Computed values

Os2Na3Sb5 (P1)
functional: r2SCAN meta-GGA
volume: 26 A^3/atom

PtNi2Fe4 (P4/mmm)
functional: r2SCAN meta-GGA
volume: 12 A^3/atom

V2RuO7 (C2/c)
functional: r2SCAN+rVV10
density ρ: 5.14 g/cm3
formation energy with respect to competing phases: 17 meV/atom
energy of cohesion: 5.75 eV/atom

CaFe2Ge2 (C2/m), (201) surface
functional: r2SCAN meta-GGA
E_vac − EF: 3.9 eV

InHgSr2 (Fm-3m)
functional: r2SCAN+rVV10
incompressibility: 33 GPa

HfMnBi2S6 (Pbcn)
functional: r2SCAN+rVV10
maximum magnetic moment on an individual atom: 4.23 μ_B
volume magnetization μ0M: 0.00 T
energy advantage of parallel spin alignment over the best alternative arrangement: -12 meV per magnetic atom

TlRb7Ge7SiTe12 (P1)
functional: r2SCAN+rVV10
volume: 36 A^3/atom

Bi2O3 (P212121)
functional: HSE06 hybrid DFT
calculated E_gap: 2.8 eV
measured: Bi2O3 (δ): band gap = 2.75 eV (indirect)

MgO (F-43m)
functional: r2SCAN meta-GGA
density ρ: 2.82 g/cm3
energy of cohesion: 5.10 eV/atom
measured: MgO (Fm-3m): cohesive energy = 5.14 eV per atom (0 K, from formation enthalpies); MgO (periclase, Fm-3m): density = 3.6 g/cm³ (298 K)

double perovskite RuYbSr2O6
functional: HSE06 hybrid DFT
average altermagnetic splitting ⟨ΔE⟩ from HSE06: 0.023 eV

L10 PdNi(101) surface
functional: DFT (PBEsol)
surface energy σ: 1.9 J/m2

GaFe3O6 (Pna2_1)
functional: r2SCAN+U
density ρ: 5.23 g/cm3
formation energy with respect to competing phases: 40 meV/atom

OsSbSe (Pbca)
functional: r2SCAN+rVV10
incompressibility: 156 GPa

V2P3 (Pmma)
functional: the learned potential PET-OMATPES, at its own relaxed structure and not DFT's
volume V after geometry optimisation with a machine-learned force field: 14.45 A^3/atom
E_f (MLIP energies, MLIP-relaxed geometries): -0.492 eV/atom
formation energy with respect to competing phases, with relaxations and energies from the same ML interatomic potential: 238 meV/atom

cristobalite-type BPO4
functional: PBE0
volume: 11 A^3/atom
measured: volume = 10.38 Å³/atom (diffraction)

SiCl4 (Pbcn)
functional: HSE06 hybrid DFT
calculated E_gap: 7.1 eV